TaPtSi in Pnma by DFT (r2SCAN) => density 14.84 g/cm³, energy above competing phases -32 meV/atom, cohesive energy 6.82 eV/atom, states at Fermi level 0.48 per eV per atom
CsLiHfSe3 in Cmcm by r²SCAN, of the electrons alone, at long wavelengths => birefringence 0.592, refractive index 2.504
Cu3TaTe4 in P-43m, temperature: 300, bands: hse06, carriers: electrons, doping: 19 by r²SCAN's bands fitted to HSE06's (with spin-orbit coupling) => band gap of the bands used, in HSE06 with spin-orbit coupling 1.65 eV
LuCuSi in P63mc by PBEsol, at 300 K with vibrations => volume at 300 K with vibrations by PBEsol 16.85 Å³ per atom [expt.: LuCuSi (P63/mmc): volume 17.33 Å³/atom (diffraction)]
triclinic Mg2B2O5 by DFT (r2SCAN) => electronic permittivity by r2SCAN 2.69
ZrV2H6 in I4/mmm, NSP calculation by DFT (r2SCAN) => density 5.19 g/cm³, cohesive energy 3.58 eV/atom, states at Fermi level 0.328 per eV per atom
SrPdZn in Pnma by r²SCAN, for the best-conducting or the mean polarisation => energy of the lowest plasmon for the best-conducting or the mean polarisation 6.70 eV
CaCN2 in R-3m by a calculation of effective masses (r²SCAN on HSE06's structure, without spin-orbit coupling) => hole mass in the lightest direction 0.60 mₑ, hole mass in the heaviest direction 1.72 mₑ, holes' distance to the next band at their edge 0.00 eV, least vertical distance from the electrons' band to the next, near its edge, in r2SCAN 2.46 eV, holes' least distance to the next band, among the states near their edge 0.00 eV